formula, symmetry, system, functional, remark, average electron effective mass [m_e], observed
Rb2Se3, Cmc2_1, -2.25% uniaxial strain parallel to [010], DFT (PBEsol), -, 0.48, -
ordered Zr0.75Ti0.25O2, Amm2, at 4 GPa, mBJ, doubtful, 3.48, -
cesium oxide, R-3m, -, r2SCAN meta-GGA, -, 0.42, -
rock-salt silver chloride, -, +1.5% [001]/[110] shear strain, GFN1-xTB (tight binding), -, 0.74, "unstrained AgCl (Fm-3m): electron mass = 0.431 m_e (polaron mass, low temperature, cyclotron resonance)"
Al5B2P7, Imm2, "(001) biaxial strain, ε = +3%", mBJ, -, 0.43, -
PbSnO2, Pma2, "(001) biaxial strain, ε = -1%", rev-vdW-DF2, -, 0.36, -
lanthanum aluminate, P2_1/m, -, PW91, -, 0.60, -
AlB3N4, P-4m2, "(110) plane strained biaxially by +3%, remaining dimensions unchanged", DFT-LDA, -, 0.48, -
rutile (titanium dioxide), -, +0.75% [100]/[001] shear strain, GFN1-xTB (tight binding), -, 1.15, "unstrained TiO2 (anatase, I41/amd): electron mass = 1 m_e (approximate)"
In2GaP3, Cm, -, DFT (PBEsol), -, 0.07, -
corundum-type gallium oxide, -, -2% uniaxial strain parallel to [0001], DFT-LDA, -, 0.24, "Ga2O3 (alpha (corundum, rhombohedral), R-3c): electron mass = 0.316 m_e (film, along c, infrared ellipsometry)"
PbBi2SnO6, R32, -, r2SCAN meta-GGA, -, 2.07, -
B-niobium pentoxide, -, -, DFT (PBEsol), -, 1.14, Nb2O5 (phase not stated): electron mass = 3 m_e (density-of-states)
InAlO3, C2/m, -, DFT (PBEsol), -, 0.24, -
Bi5AsSe4Te5, P3m1, -, r2SCAN+D3(BJ), doubtful: the gap is so narrow that the bands may be inverted, 0.35, -
CaCuV4O12, P-1, "(001) plane strained biaxially by +1.5%, remaining dimensions unchanged", DFT (PBE), doubtful, 8.42, -